Simulation summary

formula; space group; case; theory; result; measured
HgZn4Te5; Imm2; -; Stillinger-Weber (force field); compression modulus 50 GPa; -
(11-20)-oriented GaBNP surface; P3m1, trigonal; 4.8-Å-thick slab; DFT-PBEsol; conduction band minimum below the vacuum level 4.3 eV; -
Ag2F5; C2/c; (100) surface, 13.5 Å film; HSEsol; work function 7.4 eV; -
(100)-oriented Sr2CdSb2 surface; Cmc21, orthorhombic; 4.7-Å-thick slab; DFT-HSE06; conduction band minimum below the vacuum level 3.2 eV; -
Cd4HgZnTe6; R3, rhombohedral; Te_Cd⁰ (site 1 of 2), cell size N_atoms = 24; DFT-HSE06; "computed largest Eg near the Fermi energy 0.953 eV; computed energy gap between occupied and unoccupied states 0.953 eV"; -
ZnCuSn2O6; R3, rhombohedral; -; MS2; "DOS within ~0.4 eV of EF 0.258 states/eV per atom; spin polarisation near the Fermi level -99.54 %; maximum site-projected spin moment 0.707 μ_B"; -
Sn2GeSe3; P3m1, trigonal; -; PET-OMAD-S (machine-learned potential); compression modulus 43 GPa; -
Hf4MoGe3; I4/mcm, tetragonal; -; MACE-MPA-0 (machine-learned potential); volume 18 Å^3/atom; -
PtNi5Se8; I-4m2; neutral Ni vacancy (6-fold site), 28-atom cell; DFT-PBEsol; DOS within ~0.4 eV of EF 0.600 states/eV per atom; -
W2TiMoSe8; Pmm2; -; optB88-vdW; DOS within ~0.4 eV of EF 0.346 states/eV per atom; -
La3MoW2N6; C2/m, monoclinic; -; DFT-r2SCAN; "DOS within ~0.4 eV of EF 0.321 states/eV per atom; Voigt–Reuss–Hill shear modulus 121.5 GPa; aggregate Young's modulus Y (VRH) 301.6 GPa; polycrystalline Poisson's ratio ν (Hill average) 0.241; polycrystalline P-wave velocity 6.207 km s⁻¹; transverse acoustic velocity vT in polycrystalline form 3.624 km s⁻¹"; -
2H delafossite CuAlO2; -; -; DFT-HSE06; "cell parameter a 2.855 Å; cell length c 11.29 Å"; a = 2.863, c = 11.314 Å
Hf2Mn3Ga; R-3m, rhombohedral; Ga_Hf⁰, cell size N_atoms = 24; DFT-HSE06; DOS within ~0.4 eV of EF 0.524 states/eV per atom; -
ordered In2Al0.5Ga2.5As4Bi; C2, monoclinic; -; PET-OMat-S (machine-learned potential); volume 28 Å^3/atom; -
(100)-oriented La4CoTe2 surface; I4/mmm, tetragonal; 7.3-Å-thick slab; DFT-PBEsol; computed band-gap energy 0.0 eV; -
MgLaAu4Zn2; R-3m, rhombohedral; Va_La⁰, cell size N_atoms = 32; HISS; DOS within ~0.4 eV of EF 0.345 states/eV per atom; -